Computed values

## zircon-type ScVO4 (I41/amd)
HSE06 results
computed VBM–CBM gap: 4.23 eV
measured: optical gap 3.49 eV (77 K, lowest band of the luminescence excitation spectrum)

## Ba3AuAg3, (100) film, about 11 Å thick (on the ordered crystal's own axes)
HISS+SOC results
computed VBM–CBM gap: 0.00 eV

## Au3Sn2Bi2 (C2/m)
HSE06 results
computed VBM–CBM gap: 0.00 eV

## YPt₂Si(100) surface (Pnma, no. 62), 7.3-Å-thick slab
LDA results
computed VBM–CBM gap: 0.00 eV

## calcium hexafluorotitanate (CaTiF₆) (Fm3̄m, no. 225), (110) surface plane, 11.6-Å-thick slab
HSE06 results
computed VBM–CBM gap: 5.97 eV

## Zr3MoC2N2 (Cm)
HSE06 results
computed VBM–CBM gap: 0.00 eV

## ZrAu(110) surface (P4/nmm, no. 129), 12.4-Å-thick slab
HSE06 results
computed VBM–CBM gap: 0.00 eV

## Sc₂InSe(112̄0) surface (R3̄m, no. 166), 5.4-Å-thick slab
r2SCAN results
computed VBM–CBM gap: 0.00 eV